First-principles data

GGA-PBE predicts that ordered Mg0.125Cd0.375Zn0.5O [P3m1] has an E_f of -1.4 eV atom⁻¹. LDA predicts that Sn2WCrS8 [Pmm2] (remark: doubtful: the cells may differ in a second way, such as a distortion that only some of them made, so their differences needn't come from the stated change) has an E_f of -0.5 eV atom⁻¹. r²SCAN predicts that pyrite-type PtSb2 [Pa-3] has an E_f of -0.5 eV atom⁻¹. When it is measured, the formation enthalpy is -159.6 kJ/mol (powder, high-temperature direct synthesis calorimetry). GGA-PBEsol gives TiMoSe4 [Imma] an E_f of -0.7 eV atom⁻¹. SevenNet-l3i5+D3(BJ) (machine-learned potential) gives AgSbO2 [P4mm] an E_f of -0.7 eV atom⁻¹. MACE-MPA-0 (machine-learned potential) predicts that Pt5InSi [P4/mmm] has an E_f of -0.5 eV atom⁻¹. GGA-PBEsol predicts that BeSnCTe [I212121] has an E_f of 0.5 eV atom⁻¹. GGA-PBE predicts that K4ZnBi2 [C2221] (remark: doubtful: it includes the strain energy of another functional's geometry) has an E_f of -0.4 eV atom⁻¹. SevenNet-l3i5 (machine-learned potential) gives Hf2ZrSnO8 [Pm] an E_f of -3.0 eV atom⁻¹. MACE-MPA-0 (machine-learned potential) gives ordered ZrRuAs0.5P0.5 [P-6] an E_f of -1.0 eV atom⁻¹. GGA-PBEsol predicts that orthorhombic β-LiAlO2 has an E_f of -2.8 eV atom⁻¹. When LiAlO2 (phase not stated) is measured, the formation enthalpy is -1189.6 kJ/mol (298 K). PET-OMat-S (machine-learned potential) gives Mg3SSeTe [P3m1] an E_f of -1.1 eV atom⁻¹. PET-OMAD-S (machine-learned potential) gives InGa3Sb4 [Pmm2] an E_f of -0.1 eV atom⁻¹. revTPSS predicts that ZnSiO3 [C2/m] (remark: doubtful: it includes the strain energy of another functional's geometry) has an E_f of -2.1 eV atom⁻¹. Measurements on ZnSiO3 (phase not stated) find a formation enthalpy of -1260 kJ/mol (298 K). GGA-PBEsol predicts that TaVO5 [Cmmm] has an E_f of -2.5 eV atom⁻¹. PBE+U predicts that GdAu2Sb2 [P21/m] has an E_f of -0.5 eV atom⁻¹. GGA-PBEsol gives Sc3TaO7 [C2221] (remark: doubtful: it includes the strain energy of another functional's geometry) an E_f of -3.4 eV atom⁻¹. r²SCAN predicts that WCrO6 [P4/mmm] has an E_f of -1.7 eV atom⁻¹. GGA-PBEsol predicts that ZnMnTe2 [P-3m1] (remark: not the ground state) has an E_f of 0.0 eV atom⁻¹. PET-OMAD-S (machine-learned potential) predicts that SnZnS2 [P4/mmm] has an E_f of -0.4 eV atom⁻¹. r²SCAN+D3(BJ) gives NdAuAl [P63/mmc] (remark: doubtful: it includes the strain energy of another functional's geometry) an E_f of -0.7 eV atom⁻¹. GGA-PBE predicts that HfTi3C3N [R3m] (remark: doubtful: it includes the strain energy of another functional's geometry) has an E_f of -1.1 eV atom⁻¹. PBE+U predicts that KCrAsO4 [Pna21] has an E_f of -2.0 eV atom⁻¹. MACE-MPA-0 (machine-learned potential) gives PbCaTi2O6 [P4/mmm] an E_f of -2.8 eV atom⁻¹.